Computed values

intermetallic BaSn5 (space group P6/mmm, #191) by BEEF-vdW -> longitudinal sound speed c_l 2.78 km/s, transverse sound velocity 1.42 km/s, Debye temperature 146 K; vs experimental value: Debye temperature 182.5 K (hexagonal, AlB2-derived variant, single crystal, calorimetric, relaxation heat capacity)
Li4GeS4 (space group Pnma) by BLYP -> lattice constant a 14.213 angstrom, lattice parameter b 7.903 angstrom, c-axis lattice parameter 6.375 angstrom; vs experimental value: a = 14.034, b = 7.755, c = 6.15 Å (diffraction, on the paper's own axes)
gallium niobium sulfide (GaNb4S8) (space group F-43m, #216) by vdW-DF-cx -> Nb spin magnetic moment m_s 0.00 μ_B
triclinic cupric tungstate by optB86b-vdW, Reuss's bound, as under hydrostatic pressure -> bulk modulus B 82 GPa; vs experimental value: bulk modulus 139 GPa (triclinic cuproscheelite, high-pressure powder x-ray diffraction)
CdI2-type cobaltous bromide by PET-OMATPES (a learned potential that was trained on r2SCAN), at its own relaxed structure and not DFT's -> formation energy -0.67 eV/atom; vs experimental value: formation enthalpy -55 kcal/mol, or -0.795 eV/atom (CdI2 type)
cubic CsPbCl3 (space group Pm-3m) by optB86b-vdW -> cell volume per atom 36.0 Å3/atom; vs experimental value: volume 35.22 Å³/atom (diffraction)
hexagonal titanium diboride by HSE06+D3 -> lattice constant a 2.981 angstrom, c-axis lattice parameter 3.153 angstrom; vs experimental value: a = 3.03, c = 3.23 Å
rock-salt lithium bromide (space group Fm-3m, #225) by DFT (r2SCAN) -> elastic constant C33 48.0 GPa, elastic constant C44 21.2 GPa, elastic constant C66 21.2 GPa; vs experimental value: C44 19.3 GPa (NaCl structure, single crystal, 298 K, adiabatic, ultrasonic)
millerite (nickel sulphide) by PBE+D3 (remark: D3 may have made this false) -> formation energy -0.45 eV/atom; vs experimental value: formation enthalpy -82 kJ/mol (millerite, 298.15 K)
Bi2Mo3O12 (space group P21/c) by vdW-DF2 (remark: it relaxed far from the starting structure) -> lattice constant a 7.695 angstrom, lattice parameter b 12.201 angstrom, c-axis lattice parameter 12.081 angstrom, unit-cell angle β 108.67 °
C15 ZrCo2 (space group Fd-3m) by DFT (PBEsol) -> Zr spin magnetic moment m_s 0.00 μ_B, Co spin magnetic moment m_s 0.00 μ_B
ammonium chloride (space group P-43m, #215) by r2SCAN+rVV10 -> elastic constant C33 50.0 GPa, elastic constant C44 15.8 GPa, elastic constant C66 15.8 GPa